Simulation summary

Fr2PdH4 [I4/mmm] was studied in HSE06 hybrid DFT, where its elastic constant C13 equals 7.94 GPa, its elastic constant C33 equals 23.14 GPa, its elastic constant C44 equals 4.47 GPa, its Poisson's ratio (Hill average) equals 0.320, its longitudinal speed of sound in a polycrystal equals 1.877 km/s and its transverse speed of sound in a polycrystal equals 0.967 km/s. Within r2SCAN meta-GGA, Fe<sub>5</sub>Mn<sub>2</sub>Ti [I4/mmm, No. 139] (remark: doubtful) is found to have a volume of 13.1 Å³/atom. Within r2SCAN meta-GGA, Cu<sub>5</sub>Co [P2/m, No. 10] is found to have a volume of 11.4 Å³/atom. Within OFR2, AuHfGeSi [P4/nmm, No. 129] (in the HfCuGeSi lattice) is found to have a density of states within about 0.2 eV of the Fermi level of 0.367 states/eV per atom. C<sub>6</sub>H<sub>5</sub>NO<sub>3</sub> [P2<sub>1</sub>/m, No. 11] (at p = 2 GPa) was studied in HSE06+D3, where its volume equals 8.9 Å³/atom. Measurements on C6H5NO3 (P21/m) at ambient pressure find a volume of 9.91 Å³/atom (125 K, diffraction). Sr2PdPt5Al4 [Cmmm] was studied in DFT-LDA, where its formation energy equals -1.03 eV/atom. SnNb<sub>15</sub> [Pm-3m, No. 221] was studied in LDA (VWN), where its density of states within about 0.4 eV of the Fermi level equals 1.168 states/eV per atom. CdPb3Zn4Se8 [P3m1] was studied in HSE06 hybrid DFT, where its density equals 5.829 g/cm³, its mean distance to the nearest neighbour equals 2.605 Å, its lattice constant a equals 4.153 Å, its lattice constant c equals 31.03 Å and its mean distance from the Pb site to its 4 nearest neighbours equals 2.948 Å. Within PET-MAD-S 1.6 (machine-learned potential), Sc<sub>4</sub>InN<sub>5</sub> [I4/m, No. 87] is found to have a shear modulus (Hill average) of 140.8 GPa, a Young's modulus (Hill average) of 337.8 GPa, an elastic constant C11 of 359.6 GPa, an elastic constant C12 of 100.2 GPa, an elastic constant C13 of 103.3 GPa and an elastic constant C33 of 352.9 GPa. Mg<sub>2</sub>SeS [P-4m2, No. 115] (under uniaxial strain of -3% in the [100] direction) was studied in DD-r2SCANH, where its computed smallest direct gap equals 4.606 eV. Mg2AsP7 [P1] (-1% uniaxial strain along [001]) was studied in r2SCAN meta-GGA, where its energy relative to the unstrained cell equals 0.771 meV/atom and its uniaxial stress, positive in tension equals -1.203 GPa. Within r2SCAN+D3(BJ), SnHfS<sub>3</sub>Se [Cm, No. 8] (uniaxial strain ∥ [010]: -2.4%, transverse dimensions constant) is found to have a density of states within about 0.2 eV of the Fermi level of 0.071 states/eV per atom, an energy relative to the unstrained cell of 6.335 meV/atom and a uniaxial stress, positive in tension of -3.405 GPa.